Calculated properties

PET-OMAD-S (machine-learned potential) predicts that hexagonal Hf-Rh-Pd-Al compound Hf3RhPd2Al3 in P-62m has a formation energy per atom of -0.78 eV/atom.
DFT (LDA) gives ScCuIn in P-62m (remark: doubtful: it includes the strain energy of another functional's geometry) a formation energy per atom of -0.40 eV/atom.
DFT-HSE06 gives tetragonal W-Ru-Pt compound W5RuPt4 in P4/mmm (remark: doubtful: it includes the strain energy of another functional's geometry) a formation energy per atom of -0.17 eV/atom.
BEEF-vdW gives orthorhombic lanthanum iron silicide (LaFeSi2) in Cmcm (remark: doubtful: it includes the strain energy of another functional's geometry) a formation energy per atom of -0.62 eV/atom.
rVV10 gives L12 ScRh3 (remark: doubtful: it includes the strain energy of another functional's geometry) a formation energy per atom of -0.60 eV/atom. In experiments on it, the formation enthalpy is -207 kJ/mol (give or take 0.015, by direct synthesis calorimetry).
DFT-HSE06 gives TaSn in P213 (remark: doubtful: it includes the strain energy of another functional's geometry) a formation energy per atom of -0.02 eV/atom.
r2SCAN+SOC gives tetragonal Ta-Ga-Al compound TaGa2Al in I4/mmm a formation energy per atom of -0.22 eV/atom.
HSE06+D3(BJ) predicts that a sheet of HfTa2Se6 in C2/m (1 layer) (remark: doubtful: it includes the strain energy of another functional's geometry) has a formation energy per atom of -0.89 eV/atom.
DFT (LDA) predicts that orthorhombic Nb-Pd compound NbPd2 in Immm (remark: doubtful: it includes the strain energy of another functional's geometry) has a formation energy per atom of -0.46 eV/atom.
DFT-PBEsol predicts that monoclinic ordered Cd0.8Zn0.2Se0.6S0.4 in C2 has a formation energy per atom of -0.61 eV/atom.
PET-MAD-S 1.6 (machine-learned potential) gives tetragonal Cs2CdGeTe4 in I-42m a formation energy per atom of -0.79 eV/atom.
DFT-HSE06 predicts that monoclinic Ge2Si5C in Cm (remark: doubtful: it includes the strain energy of another functional's geometry) has a formation energy per atom of 0.30 eV/atom.
PBEsol+D3(BJ) gives tetragonal Ba-Ag-Sn compound BaAg2Sn2 in I4/mmm (remark: doubtful: it includes the strain energy of another functional's geometry) a formation energy per atom of -0.44 eV/atom.
r2SCAN+D3(BJ) predicts that orthorhombic scandium zinc nitride (Sc2ZnN) in Cmcm has a formation energy per atom of -1.30 eV/atom.
SevenNet-0+D3(BJ) (machine-learned potential) gives tetragonal ZnAl2SiAs4 in I-42m a formation energy per atom of -0.29 eV/atom.
DFT-HSE06 predicts that CaLaZnIn in F-43m (remark: doubtful: it includes the strain energy of another functional's geometry) has a formation energy per atom of -0.47 eV/atom.
vdW-DF-cx gives BaSrGe4Sb4 in P2/m a formation energy per atom of -0.37 eV/atom.
DFT-PBEsol gives tetragonal La-Ni-Sn compound La2Ni2Sn in P4/mbm a formation energy per atom of -0.53 eV/atom.
DFT-HSE06 gives rhombohedral lanthanum silver telluride (LaAg8Te6) in R-3 (remark: doubtful: it includes the strain energy of another functional's geometry) a formation energy per atom of -0.39 eV/atom.
DFT-PBEsol predicts that Cd2Zn2TeS3 in Cm has a formation energy per atom of -0.57 eV/atom.
MACE-MPA-0 (machine-learned potential) predicts that tetragonal yttrium copper phosphide (YCuP) in I4_1md has a formation energy per atom of -1.00 eV/atom.
PET-OMat-S (machine-learned potential) gives orthorhombic Cr-Mo-Co compound CrMo2Co5 in Cmmm a formation energy per atom of 0.03 eV/atom.
optB86b-vdW predicts that cubic Sc-Zr-Ni compound ScZrNi2 in Fm-3m (remark: doubtful: it includes the strain energy of another functional's geometry) has a formation energy per atom of -0.46 eV/atom.
DFT-r2SCAN gives Hf4Ta4GaSi3 in P2 a formation energy per atom of -0.62 eV/atom.